Simulation summary

* NpAl2Si2 in P-3m1, No. 164: r2SCAN meta-GGA V/N 20.4 Å3/atom
* RhSbF8 in P-1, No. 2: r2SCAN+rVV10 V/N 13.5 Å3/atom
* Cs3AlO3 in C2/m, No. 12: r2SCAN meta-GGA V/N 22.8 Å3/atom
* Rh2HfSn in I4/mmm, No. 139: r2SCAN meta-GGA V/N 16.7 Å3/atom
* BaY2PtO5 in P4/mbm, No. 127: r2SCAN meta-GGA V/N 14.0 Å3/atom
* scandium tellurate (Sc2TeO6) in P321, No. 150: r2SCAN meta-GGA V/N 11.8 Å3/atom
* Ru2VSi in P4/mmm, No. 123: r2SCAN meta-GGA V/N 12.9 Å3/atom
* Ta6AsSe3 in P21/m: r2SCAN meta-GGA V/N 18.5 Å3/atom
* Ba2Ca2Ti2O7(O2) in Pc, No. 7: r2SCAN meta-GGA V/N 13.9 Å3/atom
* cubic fluorite stannic oxide: DFT (PBE) V/N 11.3 Å3/atom [measured: SnO2 (P42/mnm): volume 11.92 Å³/atom (diffraction)]
* CsMgBr3 in P63/mmc: r2SCAN+rVV10 V/N 31.8 Å3/atom
* YTe5 in Cmcm, No. 63: r2SCAN+rVV10 V/N 35.9 Å3/atom
* SrPd6Bi in P4/mmm: r2SCAN meta-GGA V/N 17.9 Å3/atom
* KCuSc2Te4 in Cmcm: r2SCAN+rVV10 V/N 28.1 Å3/atom
* YBiO4 in I41/amd: r2SCAN+rVV10 V/N 15.4 Å3/atom
* CsAs4O6F in P6/mmm, No. 191: optB86b-vdW V/N 18.9 Å3/atom